Measurements on Cs2SnBr6 (Fm-3m) find a = 10.79 Å (J1_1 (K2PtCl6 type), diffraction). DFT-PBE predicts that vacancy-ordered double perovskite Cs$_{2}$SnBr$_{6}$ has a lattice constant a of 11.252 Å.
optB88-vdW gives EuCdGeS$_{4}$ [Ama2] a formation energy of -1.1 eV/atom.
When Tl2O3 (Ia-3) is measured, the band gap is 1.4 eV (degenerate n-type). hybrid DFT (HSE06) predicts that bixbyite-type Tl$_{2}$O$_{3}$ (on the r2SCAN structure) has a calculated band gap of 0.2 eV.
revPBE+D3 predicts that the samarium aluminum oxide SmAlO$_{3}$ [Pnma] (remark: of the electrons alone, at long wavelengths) has a refractive index of 2.09 and a birefringence of 0.0427.
In the lab, NaCl (Fm-3m) shows a bulk modulus of 24.9 GPa (halite, 298 K, adiabatic). RPA gives rock-salt NaCl (on the r2SCAN structure) a bulk modulus of 28 GPa.
Measurements on YAg2 (I4/mmm) find a formation enthalpy of -79.8 kJ/mol, or -0.2757 eV/atom (high-temperature direct synthesis calorimetry). BEEF-vdW gives YAg2 [I4/mmm] a formation energy of -0.3 eV/atom.
In experiments on ZrW2O8 (P213), the band gap is 4.0 eV. r2SCAN+D3 gives ZrW2O8 [P213] (remark: D3 may have made this false) a calculated least direct gap of 4.25 eV.
In the lab, Na3WO4Cl (P4/nmm) shows a volume of 16.83 Å³/atom (293 K, diffraction). revPBE gives Na$_{3}$WO$_{4}$Cl [P4/nmm] a volume of 18 Å³/atom.
Experiment gives RbBH4 (Fm-3m) a formation enthalpy of -246 kJ/mol (298 K). revTPSS predicts that cubic RbBH$_{4}$ [F-43m] has a formation energy of -0.4 eV/atom.
Experimentally, AlI3 (P21/c) has a volume of 41.17 Å³/atom (diffraction). vdW-DF2 gives the aluminum iodide AlI$_{3}$ [P2$_{1}$/c] a volume of 46 Å³/atom.
revPBE+D3 predicts that the bismuth copper sulfide BiCu$_{3}$S$_{3}$ [P2$_{1}$2$_{1}$2$_{1}$] (remark: it relaxed far from the starting structure; the highest of several in any direction) has a LO phonon at Γ of 372 cm⁻¹.
r2SCAN+D4 predicts that TiOBr [Pmmn] has a spin moment of Ti of 0.66 μB.
vdW-DF-cx predicts that half-Heusler ErPdBi has a volume of 24 Å³/atom.
In experiments on RbCuZrS3 (Cmcm), a = 3.76 Å (single crystal, 293 K, single-crystal X-ray diffraction, on the paper's own axes). DFT-PBE predicts that the rubidium copper zirconium sulfide RbCuZrS$_{3}$ [Cmcm] has a lattice constant a of 3.780 Å, a lattice constant b of 14.955 Å and a lattice constant c of 9.845 Å.
In the lab, FeCO3 (R-3c) shows a bulk modulus of 117 GPa (calcite structure, powder, 300 K, high-pressure XRD). HSE06, Reuss's bound, as under hydrostatic pressure gives siderite (FeCO$_{3}$) [R-3c] a bulk modulus of 113 GPa.
In experiments on PbMoO4 (I41/a), the highest zone-centre phonon is 866 cm⁻¹ (powder, Raman). r2SCAN, harmonic gives scheelite-type PbMoO$_{4}$ (remark: without LO-TO splitting) a highest zone-center phonon of 884 cm-1.
Measurements on K2O (Fm-3m) find a = 6.436 Å (anti-fluorite, 298 K). hybrid DFT (HSE06) predicts that antifluorite K$_{2}$O [Fm-3m] has a lattice constant a of 6.386 Å.
As measured, ZnCr2Se4 (Fd-3m) has a band gap of 1.28 eV (cubic normal spinel, single crystal, 300 K, optical). PBE0 gives the zinc chromium selenide ZnCr$_{2}$Se$_{4}$ [Fd-3m] a calculated band gap of 1.8 eV.
Experimentally, Bi4GeTe7 (P-3m1) has a band gap of 0.21 eV (electrical resistivity). r2SCAN+rVV10 gives Bi$_{4}$GeTe$_{7}$ [P-3m1] a calculated least direct gap of 0.79 eV.
In the lab, ZrC (Fm-3m) shows a formation enthalpy of -44.1 kcal/mol (298 K). OFR2 predicts that rock-salt ZrC has a formation energy of -1.0 eV/atom.
PBE+D3 predicts that scheelite-type LiGdF$_{4}$ (remark: in its own antiferromagnetic order) has a magnetic moment of 0.0 μB/atom.
In the lab, ZnF2 (P42/mnm) shows a formation enthalpy of -764.4 kJ/mol (298 K, fluorine bomb calorimetry). optB86b-vdW predicts that rutile ZnF2 [P42/mnm] has a formation energy of -2.4 eV/atom.
Measurements on LaTe3 (Cmcm) find a Debye temperature of 180.4 K (single crystal, calorimetric, relaxation calorimetry). r2SCANh gives the lanthanum telluride LaTe$_{3}$ [Cmcm] a Debye temperature of 180 K.
Measurements on Bi2O2Se (I4/mmm) find a formation enthalpy of -437.7 kJ/mol (298 K, temperature dependence of measured decomposition pressure). r2SCAN+rVV10 predicts that Bi$_{2}$O$_{2}$Se [I4/mmm] has a formation energy of -1.1 eV/atom.